{"formula": "MgAg₂SnSe₄ (magnesium silver tin selenide)", "sg": "P4̄2m, tetragonal", "case": "+3% [001] uniaxial strain, lateral dimensions fixed", "xc": "HSE06", "calculated min. direct gap [eV]": 0.964, "strain energy [meV atom⁻¹]": 4.512, "axial stress under uniaxial loading (tensile positive) [GPa]": 1.717}
{"formula": "SnPt4S3Se7", "sg": "P3m1", "xc": "HSE12s", "calculated min. direct gap [eV]": 1.153}
{"formula": "CdZnSi2As4", "sg": "I-4", "case": "+2% biaxial strain in the (100) plane", "xc": "PBE0", "calculated min. direct gap [eV]": 2.114, "strain energy [meV atom⁻¹]": 6.283, "average in-plane stress (σ_xx + σ_yy)/2 (tensile > 0) [GPa]": 2.165}
{"formula": "TiSiO₄", "sg": "I4̄, tetragonal", "xc": "PBE0", "calculated min. direct gap [eV]": 6.945}
{"formula": "Au2S", "sg": "Pn-3m", "case": "at 1 GPa", "xc": "rMS-RPBEl", "calculated min. direct gap [eV]": 2.196}
{"formula": "InO", "sg": "I4/mmm", "case": "+2% biaxial strain in the (001) plane", "xc": "r²SCAN", "calculated min. direct gap [eV]": 0.745}
{"formula": "TiTeSe₂S₂", "sg": "P1̄, triclinic", "xc": "r2SCAN+D3(BJ)", "remark": "doubtful: the gap is so narrow that the bands may be crossed or inverted", "calculated min. direct gap [eV]": 0.122}
{"formula": "PbO (lead oxide)", "sg": "Pnma, orthorhombic", "case": "pressurized to 3 GPa", "expt.": "PbO (P4/nmm) at ambient pressure: smallest direct gap 2.84 eV (300 K, optical absorption)", "xc": "DD-r2SCANH+SOC", "calculated min. direct gap [eV]": 2.603}
{"formula": "Al₂BP₃", "sg": "Imm2, orthorhombic", "case": "+2.25% isotropic strain within the (001) plane", "xc": "DD-r2SCANH", "calculated min. direct gap [eV]": 2.028}
{"formula": "Ca2CuO2Br", "sg": "R-3m", "case": "on the lattice of Ca2CuO2Cl", "xc": "HSE06", "calculated min. direct gap [eV]": 4.260}
{"formula": "Cd₃Zn₃SeTe₅", "sg": "P3m1, trigonal", "xc": "r2SCAN0", "calculated min. direct gap [eV]": 2.115}
{"formula": "Na₂LiBi intermetallic", "sg": "P6₃/mmc, hexagonal", "case": "at the lattice parameters of Na₂LiSb", "xc": "HSEsol", "calculated min. direct gap [eV]": 0.602}
{"formula": "Ca5OSe4", "sg": "I-4m2", "xc": "HSE06", "calculated min. direct gap [eV]": 3.813}
{"formula": "half-Heusler NbIrSn", "case": "+1.6% isotropic strain within the (001) plane", "xc": "WC", "calculated min. direct gap [eV]": 0.913}
{"formula": "Sr₂AsCl", "sg": "R3̄m, rhombohedral", "xc": "optB88-vdW", "calculated min. direct gap [eV]": 1.275}
{"formula": "coesite (SiO₂)", "sg": "C2/c, monoclinic", "case": "+1.2% isotropic strain within the (100) plane", "expt.": "unstrained SiO2 (P42/mnm): optical gap 8.75 eV (single crystal, 290 K, optical absorption threshold)", "xc": "vdW-DF-cx", "calculated min. direct gap [eV]": 5.841}